DFT (LDA) gives Al4As3P [No. 25] (+3% biaxial strain parallel to (001)) a mean electron mass of 0.35 m_e. DFT (r2SCAN) predicts that HfSi3C4 [P3m1] (at 10 GPa) has a change in volume of -4.511 %. DFT-PBEsol predicts that CuRh [No. 221] (at 12 GPa) has a density of states within about 0.2 eV of the Fermi level of 1.912 states/eV per atom and a mean Fermi velocity of 2.798 10⁵ m/s. DFT-PBE gives O4VW [No. 14] (+0.8% biaxial strain parallel to (010)) a volume of 11.1 Å³/atom. DFT (LDA) gives ZrHfPb2 [Pmma] a density of states within about 0.4 eV of the Fermi level of 0.506 states/eV per atom. DFT-PBE predicts that CrMo2N4Nb [No. 164] (remark: doubtful: it includes the strain energy of another functional's geometry) has an energy of formation of -0.56 eV/atom. DFT (r2SCAN) predicts that CsNiCl3 [P63/mmc] has a lattice constant a of 7.214 Å, a lattice constant c of 5.929 Å, a density of 3.703 g/cm³, a mean distance to the nearest neighbour of 2.649 Å, a shortest distance from Cl to its first shell of neighbours of 2.408 Å and a longest distance from Cl to its first shell of neighbours of 2.408 Å. When CsNiCl3 (P63/mmc) is measured, a = 7.17, c = 5.94 Å (BaNiO3 type). SevenNet-0+D3(BJ) (machine-learned potential) gives Al2AsSb [No. 25] a shear modulus (Hill average) of 21.63 GPa, a Young's modulus (Hill average) of 58.13 GPa, a Poisson's ratio (Hill average) of 0.344, a Vickers hardness (empirical estimate) of 3.266 GPa, a longitudinal speed of sound in a polycrystal of 4.728 km/s and a transverse speed of sound in a polycrystal of 2.308 km/s. DFT-PBE gives inverse spinel Ga2MgO4 [No. 74] (+2.25% axial strain in the [001] direction) (remark: doubtful: the differences between the cells may be largely numerical noise or rounding) a hole mass (harmonic mean over directions) of 1.473 m_e. DFT-PBE gives InGa2Al2P5 [R3m] (-3% biaxial strain in the (11-20) plane) a hole mass (harmonic mean over directions) of 0.308 m_e, an energy relative to the unstrained cell of 19.92 meV/atom and a mean in-plane stress, positive in tension of -5.023 GPa. DFT-PBEsol predicts that Hf5N8Sn [No. 216] (remark: doubtful: it includes the strain energy of another functional's geometry) has an energy of formation of -1.48 eV/atom. DFT-PBE predicts that O8Ti3W [No. 65] (remark: doubtful) has a density of states within about 0.4 eV of the Fermi level of 0.498 states/eV per atom and a spin polarisation near the Fermi level of 17.05 %. PBE+D3(BJ) predicts that Bi3SbSeTe5 [Cm] (-1% biaxial strain in the (100) plane) has a computed band gap of 0.19 eV. DFT-PBE predicts that alpha-quartz-type CO2 has a volume of 7.4 Å³/atom. In the lab, CO2 (Pa-3) shows a volume of 14.82 Å³/atom (150 K, diffraction). PET-OMAD-S (machine-learned potential) gives LuRe6Sn6 [No. 191] (-2.4% biaxial strain parallel to (0001)) a volume of 17.8 Å³/atom. DFT-PBEsol predicts that CPTiW [No. 160] (+2.4% biaxial strain parallel to (10-10)) has a density of states within about 0.2 eV of the Fermi level of 0.555 states/eV per atom, a mean Fermi velocity of 3.731 10⁵ m/s, an energy relative to the unstrained cell of 18.39 meV/atom and a mean in-plane stress, positive in tension of 9.331 GPa. DFT (LDA) predicts that AuPdSn8 [No. 21] (-3% axial strain in the [010] direction) has a volume of 23.3 Å³/atom. MACE-MPA-0 (machine-learned potential) predicts that InO3Sc [No. 194] has a volume of 13.2 Å³/atom. PET-OMat-S (machine-learned potential) predicts that CInTiZr [No. 187] has a lowest optical phonon at the zone centre (negative if imaginary) of 59.81 cm⁻¹. DFT-PBE gives BiIn3O6 [No. 146] (+1% biaxial strain parallel to (0001)) a computed band gap of 1.79 eV. DFT-PBE gives Ba2O6SnTi [No. 123] a lattice constant a of 4.106 Å, a lattice constant c of 8.171 Å, a density of 6.476 g/cm³ and a mean distance to the nearest neighbour of 2.185 Å. MACE-MPA-0 (machine-learned potential) predicts that FeMn3P4 [No. 6] (+1.5% biaxial strain parallel to (010)) has a volume of 11.5 Å³/atom. PET-MAD-S 1.6 (machine-learned potential) gives CGeSi10 [No. 8] (+3.38% [010]/[001] shear strain) an energy relative to the unstrained cell of 3.011 meV/atom and a shear stress of 1.540 GPa. GFN1-xTB (tight binding) predicts that Al5P4As [R3m] has a bulk modulus of 69 GPa. DFT-PBE predicts that Ba2Cu3LaO7 [No. 47] (+3% biaxial strain parallel to (001)) (remark: doubtful) has a density of states within about 0.4 eV of the Fermi level of 0.437 states/eV per atom. HSE06@PBE gives MoTe4W [No. 187] (+3% biaxial strain parallel to (0001)) a computed smallest direct gap of 1.221 eV. DFT-PBE gives CoNiGeSi [P21/m] (+1.5% uniaxial strain along [001]) a longest distance from Si to its first shell of neighbours of 2.399 Å. DFT (r2SCAN) gives As3Ga2In [No. 44] (at 2 GPa) a computed band gap of 0.71 eV. DFT-PBE predicts that PbPt2S2Te [P-4m2] (-0.8% biaxial strain in the (100) plane) has a volume of 24.8 Å³/atom. DFT-PBE predicts that LuAl2GaO6 [R3] has a hole mass (harmonic mean over directions) of 1.843 m_e. PET-OMat-S+D3(BJ) (machine-learned potential) predicts that sinoite (N2OSi2) (+1% axial strain in the [001] direction) has a volume of 12.0 Å³/atom. Measurements on unstrained N2OSi2 (Cmc21) find a volume of 11.81 Å³/atom (diffraction). DFT (r2SCAN) predicts that YPdZnAl [F-43m] has a density of states within about 0.2 eV of the Fermi level of 0.384 states/eV per atom and a mean Fermi velocity of 6.331 10⁵ m/s.